Computed values

## BiZnAlSe4 in P4/nnc, tetragonal
HSE06 results
computed band gap: 1.03 eV

## TlBa2BiTi4O12 in Amm2, orthorhombic
HSE06 results
computed band gap: 2.83 eV

## Cu3Hg2Ga3Sn4Te16 in P-4, tetragonal
HSE06 results
computed band gap: 1.05 eV

## stishovite (silica)
HSE06 results
computed band gap: 7.77 eV
observed: optical gap 8.75 eV (single crystal, 290 K, optical absorption threshold)

## InGaSe3S2 in Cc, monoclinic
r2SCAN results
computed band gap: 1.78 eV

## TiSnF6 in C2, monoclinic
r2SCAN results
computed band gap: 3.16 eV

## LiBaIrF6 in P-31c, trigonal
r2SCAN results
computed band gap: 3.04 eV

## calcium perrhenate (CaRe2O8) in P-3, trigonal
G0W0 with spin-orbit coupling results
computed band gap: 7.34 eV

## w-aluminum nitride
DD-r²SCANH results
computed band gap: 6.65 eV
observed: band gap 6.2 eV (wurtzite, 300 K, direct)

## CaPb2WO6 in Pa-3, cubic
r2SCAN results
computed band gap: 2.79 eV

## Ba3SrGa4Al2O12Te in Cm, monoclinic
HSE06 results
computed band gap: 3.17 eV

## Mn3As in I-4, tetragonal
r2SCAN results
computed band gap: 0.00 eV

## LiAlGe2Si5As2 in P3m1
HSE06 results
computed band gap: 0.00 eV

## CuHgInTe3 in P2221, orthorhombic
HSE06 results
computed band gap: 0.64 eV

## Ag3AuSe2 in I4132, cubic
HSE06 results
computed band gap: 0.82 eV
observed: band gap 0.9 eV (powder, diffuse reflectance)

## Mg3BiSb in R3m, rhombohedral
HSE06+D3 results
computed band gap: 0.70 eV

## MgZnAl4S8 in F-43m
r2SCAN results
computed band gap: 2.97 eV

## antimony telluroiodide (SbTeI) in C2/m, monoclinic
DD-r²SCANH with spin-orbit coupling results
computed band gap: 1.18 eV
observed: SbTeI (phase not stated): optical gap 1.28 eV (in the basal plane, E perpendicular to c)

## BaMgCdAs2 in Cmme, orthorhombic
HSE06+D3 results
computed band gap: 0.60 eV

## MoB2S4 in R-3m
HSE06 results
computed band gap: 1.68 eV

## Cs2GaP in I-4, tetragonal
r2SCAN results
computed band gap: 0.00 eV

## TlYO3 in P63cm, hexagonal
G0W0 with spin-orbit coupling results
computed band gap: 2.47 eV

## SiPS in Pbam, orthorhombic
HSE06 results
computed band gap: 1.91 eV

## Fe10Co3Si11 in P3
r2SCAN results
computed band gap: 0.00 eV